First-principles data

Q: What does HSE give for K2Ge2O5 in P-43m?
A: The computed direct band gap is 5.20 eV.

Task: estimate the HSE06+D3 result for manganese iodide (MnI$_{2}$) in Ibam.
Answer: maximum on-site magnetic moment 4.46 μ_B, μ$_{0M}$ 0.00 T and magnetic energy difference ΔE = E$_{other}$ − E$_{FM}$ (lowest-energy other order) -90 meV per magnetic atom
Experiment gives MnI2 (CdI2 type, P-3m1) an ordered moment of 4.6 μB (for Mn, helimagnetic phase).

Q: What does r2SCAN+rVV10 give for TmCrTeO$_{6}$ in P-31c?
A: The B$_{0}$ is 176 GPa.

Q: What does GGA-PBE give for CsIF6 in Fm-3m?
A: The ρ is 2.40 g/cm³ and the cohesive energy is 3.08 eV per atom.

Q: What does GGA-PBE give for Na$_{4}$SnO$_{3}$ in Cc?
A: The average volume per atom is 17.6 A^3/atom.

Task: estimate the r2SCAN+rVV10 result for MgBeS$_{2}$ in P3m1.
Answer: ΔH$_{f}$ -1.30 eV per atom

Task: estimate the r2SCAN linear response, mean field result for Fe$_{3}$CrO$_{6}$ in R-3 (transition: Curie).
Answer: MFA Curie temperature from linear-response J$_{ij}$ 1108 K

Q: What does r2SCAN+U+rVV10 give for Ag$_{2}$MnI$_{4}$ in I-42m?
A: The net magnetization is 0.00 μ_B/atom.

Q: What does r²SCAN give for LaCrSe$_{3}$ in Cmcm?
A: The average volume per atom is 23.1 A^3/atom.

Task: estimate the r²SCAN result for Na$_{2}$PdCl$_{5}$ in P-1 (treated as non-magnetic).
Answer: ρ 2.77 g/cm³ and cohesive energy 2.94 eV per atom

Q: What does r²SCAN give for EuSF in P4/nmm?
A: The modulus of elasticity in shear is 40 GPa and the elastic modulus is 104 GPa.

Q: What does GGA-PBEsol give for cobalt(II) selenide (CoSe) in P6$_{3}$/mmc?
A: The average volume per atom is 13.9 A^3/atom.
Measurements on it find a volume of 15.12 Å³/atom (diffraction).

Task: estimate the GGA-PBE result for Zr$_{4}$Ru$_{4}$Ir$_{3}$As$_{6}$ in I4/mmm.
Answer: average volume per atom 16.3 A^3/atom

Q: What does r²SCAN give for Na$_{3}$MgSbO$_{5}$ in C2/m?
A: The ΔH$_{f}$ is -2.07 eV per atom.

Task: estimate the r2SCAN+rVV10 result for RbScZrO$_{4}$ in P2$_{1}$/m.
Answer: ΔH$_{f}$ -3.36 eV per atom

Q: What does r2SCAN+rVV10 give for ordered Rb$_{0.5}$Na$_{0.5}$NiF$_{3}$ in P4/mmm?
A: The average volume per atom is 12.5 A^3/atom.

Q: What does r2SCAN+rVV10 with independent particles and HSE06's gap, where absorption reaches 1 per μm give for ordered Hf$_{0.5}$Zr$_{0.5}$Br$_{2}$ in P-6m2 (gap: HSE06, wavelength: 589, thickness: 500) (remark: by direct transitions alone, 0.81 eV above the indirect gap)?
A: The optical absorption edge taken at α = 1 μm⁻¹ is 1.73 eV.

Task: estimate the HSE result for KLi2Sb in Pmmn.
Answer: computed E$_{gap}$ 1.48 eV

Q: What does GGA-PBE give for Cr$_{2}$TiO$_{6}$ in Fddd?
A: The ΔH$_{f}$ is -2.21 eV per atom.

Q: What does r2SCAN+rVV10 give for Sc2CH2 in P-3m1?
A: The computed E$_{gap}$ is 0.00 eV.

Q: What does GGA-PBE give for Ir4ErB4 in P4_2/nmc (remark: 4f moments left out)?
A: The net magnetization is 0.00 μ_B/atom.

Q: What does r²SCAN give for YCoGa in Pnma?
A: The computed E$_{gap}$ is 0.00 eV.

Q: What does r2SCAN+D4 give for C2H6O2Se in P-1?
A: The ρ is 2.19 g/cm³ and the E$_{compound}$ − E$_{competing}$ phases is 324 meV per atom.

Q: What does HSE give for ordered Cs$_{0.5}$Rb$_{0.5}$Au in C2/c?
A: The computed E$_{gap}$ is 1.67 eV.